First-principles data

TiO in No. 225 | r2SCAN | DOS within ~0.2 eV of EF: 0.629 states/eV per atom | mean carrier speed at the Fermi energy: 5.739 10⁵ m/s
Hf₂ZrSnS₈ in No. 10 | LDA (remark: doubtful: it includes the strain energy of another functional's geometry) | enthalpy of formation: -1.36 eV/atom
In₃GaSe₆ in No. 146 | vdW-DF-cx (remark: doubtful) | DOS within ~0.2 eV of EF: 0.033 states/eV per atom
Sn₃Si₄Ge₇ in No. 160, +1.5% (0001) biaxial strain | PBE | εzz (z normal to the (0001) plane): -0.570 %
TiO2 in P42/nmc | r2SCAN0 | theoretical min. direct gap: 5.067 eV [measured: TiO2 (anatase, I41/amd): smallest direct gap 3.5 eV]
In₅P₂As₂Sb in No. 119 | PBE | enthalpy of formation: -0.19 eV/atom
Zn₇S₄Se₃ in No. 160, R3m configuration, 14% heteroatomic pairs | LDA | E_rel (reference: R3m ordering, 29% unlike pairs): -0.109 meV/atom
Sr₂HfSnO₆ in No. 87, ε_[110] = -1%, uniaxial | r2SCAN | volume per atom: 13.4 Å³ per atom
InPO₄ in No. 152 | SevenNet-0 (machine-learned potential) | volume per atom: 15.4 Å³ per atom [measured: InPO4 (Cmcm): volume 11.75 Å³/atom (diffraction)]
CeCuSnH in P-3m1 | PBE | c44: 60.43 GPa | Poisson's ratio (Voigt–Reuss–Hill average): 0.247 | longitudinal sound speed in the polycrystalline material: 4.293 km s⁻¹ | isotropic aggregate VS: 2.489 km s⁻¹ | Debye characteristic temperature from elastic data: 314.2 K
HfTiSi₂ in No. 26, ε_[100] = -1.2%, uniaxial | PBEsol | d_max from Hf to its first coordination shell: 2.852 Å | strain averaged over the two transverse directions: 0.370 %
GeTi₂O₆ in No. 5 | PBE | Debye characteristic temperature from elastic data: 295.6 K
HfSeTe, sheet | LDA | DOS within ~0.2 eV of EF: 0.201 states/eV per atom
HfTiN₂ in No. 123 | r2SCAN | DOS within ~0.2 eV of EF: 0.399 states/eV per atom | mean carrier speed at the Fermi energy: 7.594 10⁵ m/s | Hill-averaged shear modulus GH: 184.4 GPa | Hill Young's modulus EH: 456.4 GPa | c11: 533.6 GPa | c12: 213.3 GPa
zircon-type LaPO₄ | PBEsol | lowest ω_opt(Γ) (< 0 if imaginary): 103.2 cm⁻¹ | average ε∞: 3.422 | mean long-wavelength refractive index: 1.850 | birefringence (ne − no): 0.117 [measured: LaPO4 (monazite, P21/c): refractive index 1.787 (at 589 nm, middle principal value)]
W₃Ti₄MoSi₈ in No. 6 | PBEsol | DOS within ~0.4 eV of EF: 0.625 states/eV per atom
AsSbSTe₂, 2D sheet, biaxial in-plane strain ε = +0.8% | HSE06+D3(BJ) | theoretical Eg: 1.25 eV
CaZrCd₄Sb₄ in No. 10 | PBEsol | lattice parameter along the a axis: 7.000 Å | lattice parameter b: 5.056 Å | lattice parameter c: 7.451 Å | mass density: 6.726 g cm⁻³ | average distance from each atom to its closest neighbor: 2.920 Å | conventional unit-cell parameter β: 91.26 degrees
Sr₂FeB₆O₁₂ in No. 2 | r2SCAN | magnetic moment: 0.19 Bohr magnetons per atom
Cu2STe in P3m1 | PET-OMAD-S (machine-learned potential) | enthalpy of formation: -0.08 eV/atom
CaH12O6I2 in P321, on the lattice of CaH12O6Br2 | LDA (remark: doubtful) | reciprocal of the direction-averaged inverse hole effective mass: 0.747 m_0
Ga₂AlBP₄ in No. 6 | RPBE+D3 | volume per atom: 18.4 Å³ per atom
SnGa in No. 186 | r2SCAN+SOC | volume per atom: 28.4 Å³ per atom
SiO2 in P6222, -0.75% biaxial strain in the (10-10) plane | SCAN (remark: doubtful) | reciprocal of the direction-averaged inverse hole effective mass: 2.434 m_0
wurtzite InAs in No. 186, +2% biaxial strain parallel to (0001), zero out-of-plane strain | PBE (remark: without LO-TO splitting) | highest phonon wavenumber at q = 0 (without LO–TO splitting): 186 cm⁻¹ [measured: InAs (P63mc): highest zone-centre phonon 217.2 cm⁻¹ (nanostructure, 78 K, Raman scattering)]
rock-salt CrN in Fm-3m | PBE (remark: not the ground state) | volume per atom: 8.9 Å³ per atom [measured: volume 8.92 Å³/atom (diffraction)]
TiTaC in Imma, +0.75% biaxial strain in the (001) plane | AM05 | theoretical Eg: 0.00 eV
Mo2SSe3, sheet, -0.8% biaxial strain in its plane | GLLB-SC | reciprocal of the direction-averaged inverse hole effective mass: 0.619 m_0
GeSi₃O₈ in No. 5 | rigid-ion Morse (force field) | volume per atom: 14.5 Å³ per atom
CdHg₂ZnTe₄ in No. 25, ε_[001] = +1.2%, uniaxial | rev-vdW-DF2 | strain energy: 0.264 meV/atom | uniaxial normal stress (compression negative): 0.273 GPa
NaBiHf₂O₆ in No. 225 | r2SCAN (remark: doubtful) | average electron effective mass: 0.28 m_0
tetragonal La2CoO4 in I4/mmm | PBE | enthalpy of formation: -2.64 eV/atom